| Compound | Symmetry | Case | Theory | Remark | Result | lab value |
|---|---|---|---|---|---|---|
| tetragonal TiMoN | P4/mmm, No. 123 | - | HISS | - | calculated band-gap energy 0.00 eV | - |
| BaSrBeAs2 | Cmc21 | - | DFT-r2SCAN | without LO-TO splitting | maximum zone-center phonon frequency (no LO-TO splitting) 511 cm⁻¹ | - |
| trigonal SnPtS₄ | P3m1, No. 156 | 1/1 superlattice | r2SCAN+D3(BJ) | - | atomic volume 21.0 Å^3/atom | - |
| orthorhombic MgCuZn₂O₄ | Pmm2, No. 25 | - | rVV10 | doubtful: the gap is so narrow that the bands may be inverted | directionally averaged hole effective mass (harmonic mean) 2.697 mₑ | - |
| hexagonal zinc sulphide | P6₃mc, No. 186 | (0001)-plane biaxial strain: +3% | DFT-PBEsol | without LO-TO splitting | maximum zone-center phonon frequency (no LO-TO splitting) 329 cm⁻¹ | unstrained ZnS (F-43m): highest zone-centre phonon 277 cm⁻¹ (Raman scattering at room temperature) |
| trigonal Zr₃S₃Se₂Te | P3m1, No. 156 | - | r2SCAN+rVV10 | without LO-TO splitting | maximum zone-center phonon frequency (no LO-TO splitting) 329 cm⁻¹ | - |
| triclinic RbScC₂S₅O | P1, No. 1 | - | DFT-r2SCAN | - | directionally averaged hole effective mass (harmonic mean) 1.420 mₑ; highest phonon frequency at q = 0 for the cell used in the calculation 1369 cm⁻¹ | - |
| MgCd2AsClI2 | Pm | - | PBEsol+U | - | CBM effective mass 0.20 mₑ | - |
| tetragonal Cd₄Cu₄As₃P | I4mm, No. 107 | - | DFT-r2SCAN | - | calculated band-gap energy 0.00 eV | - |
| cubic IrAu₃ | Pm3̄m, No. 221 | - | DFT-HSE06 | doubtful: it includes the strain energy of another functional's geometry | formation energy per atom 0.43 eV per atom | - |
| orthorhombic InAlO₃ | Cmc2₁, No. 36 | - | r2SCAN+D3(BJ) | - | atomic volume 12.1 Å^3/atom | - |
| tetragonal InAl₂P₃ | I4̄m2, No. 119 | +2% strain applied along the [001] axis | PET-OMat-S (machine-learned potential) | - | energy difference ΔE with respect to the unstrained lattice 2.064 meV per atom; longitudinal stress in uniaxial tension (+) or compression (−) 1.522 GPa | - |
| monoclinic Sn₂GeSi | C2, No. 5 | - | HISS | - | atomic volume 27.1 Å^3/atom | - |
| tetragonal Mg₄ZnO₅ | I4/m, No. 87 | - | DFT (LDA) | doubtful | directionally averaged hole effective mass (harmonic mean) 2.362 mₑ | - |
| Cs4ZnP2 | R-3m | -0.8% biaxial strain in the (0001) plane | HISS+SOC | - | calculated band-gap energy 1.75 eV | - |
| orthorhombic CsScTe₂ | Ama2, No. 40 | - | DFT-PBEsol | - | bulk elastic modulus 7 GPa | - |
| triclinic Ra₃Sr₃Se₂O₄ | P1̄, No. 2 | - | DFT-HSE06 | - | calculated band-gap energy 2.76 eV | - |
| monoclinic HfZr₂N | C2, No. 5 | - | DFT-PBEsol | - | atomic volume 17.5 Å^3/atom | - |
| monoclinic MgV₂S₆ | C2/m, No. 12 | - | DFT-r2SCAN | - | CBM effective mass 1.19 mₑ | - |
| rhombohedral Ba₂Mg₃Ge | R3̄m, No. 166 | - | SevenNet-0 (machine-learned potential) | without LO-TO splitting | maximum zone-center phonon frequency (no LO-TO splitting) 176 cm⁻¹ | - |
| tetragonal LuZrGe | P4/nmm, No. 129 | - | DFT-r2SCAN | - | atomic volume 22.1 Å^3/atom | - |
| ZrSi2 | Cmcm | at 3 GPa | DFT-r2SCAN | - | atomic volume 16.4 Å^3/atom | ZrSi2 (Cmcm) at ambient pressure: volume 16.79 Å³/atom (diffraction) |
| monoclinic Lu₄Pt₄AlGa | C2/m, No. 12 | - | DFT-HSE06 | - | calculated band-gap energy 0.00 eV | - |
| orthorhombic AlTaPt₂ | Pmm2, No. 25 | - | optB88-vdW | doubtful: it includes the strain energy of another functional's geometry | formation energy per atom -0.73 eV per atom | - |